crystal	space group	case	measured	functional	remark	result
K2ZrCl4Br2	I4/m	-	-	SevenNet-0 (machine-learned potential)	-	elastic tensor component C$_{44}$ 3.54 GPa; Poisson's ratio (Hill) 0.318; longitudinal sound speed in the polycrystalline material 2.053 km/s; isotropic aggregate V$_{S}$ 1.061 km/s; Debye temperature from elastic wave velocities 110.8 K
tin disulfide (SnS$_{2}$)	-	atomically thin sheet, ε$_{biax}$ = +3% in plane	-	LDA (VWN)	-	calculated electronic band gap 1.50 eV
trigonal IrLiS$_{2}$	#164	-	-	PBEsol	-	directionally averaged hole effective mass (harmonic mean) 0.723 m0; Voigt–Reuss–Hill shear modulus 45.59 GPa; modulus of elasticity (Hill average) 115.0 GPa; elastic tensor component C$_{11}$ 206.7 GPa; elastic tensor component C$_{12}$ 68.82 GPa
monoclinic CaO$_{5}$SrTe	#8	-	-	MS1	-	directionally averaged hole effective mass (harmonic mean) 3.320 m0
tetragonal AlTi$_{5}$Zn$_{2}$	#139	-	-	PET-MAD-S 1.6 (machine-learned potential)	-	elastic tensor component C$_{44}$ 82.52 GPa; Poisson's ratio (Hill) 0.282; longitudinal sound speed in the polycrystalline material 5.887 km/s; isotropic aggregate V$_{S}$ 3.242 km/s; Debye temperature from elastic wave velocities 427.5 K
cyclohexasulfur (sulfur)	-	P = 1 GPa	-	GW (G0W0@r2SCAN)	-	calculated minimum vertical band gap 3.796 eV
orthorhombic AuBaLaTe$_{3}$	#63	-	-	PBEsol	-	average electron effective mass 0.52 m0
cubic Ag$_{2}$HfO$_{6}$Se	#225	-	-	mBJ	doubtful	directionally averaged hole effective mass (harmonic mean) 2.552 m0
triclinic C$_{7}$H$_{5}$N$_{3}$S$_{6}$	#2	-	-	HSE06+D3	-	calculated minimum vertical band gap 1.291 eV; directionally averaged hole effective mass (harmonic mean) 1.629 m0
tetragonal Ag$_{5}$BrF$_{4}$	#87	-	-	r2SCAN	-	median photon energy of the optical transitions 5.826 eV
LaIrPtSi2	P4/nmm	-	-	PBEsol+SOC	-	DOS near E$_{F}$ (about ±0.2 eV) 0.354 states/eV per atom
MnGeSb2O8	Cmmm	-	-	rMS-RPBEl	not the ground state	total magnetic moment per atom 0.40 μ_B/atom
thortveitite-type scandium disilicate	-	-	volume = 11.47 Å³/atom (diffraction)	rigid-ion Morse (force field)	-	atomic volume 11.7 Å³ per atom
CdCO3	R-3c	on the lattice of ZnCO3	-	PBE0@PBE	-	calculated minimum vertical band gap 7.115 eV
InZr3C2	P63/mmc	-	-	MS-PBEl	doubtful: it includes the strain energy of another functional's geometry	E$_{f}$ -0.87 eV atom⁻¹
AuNiS2	C2/c	-	-	PBEsol	-	atomic volume 16.6 Å³ per atom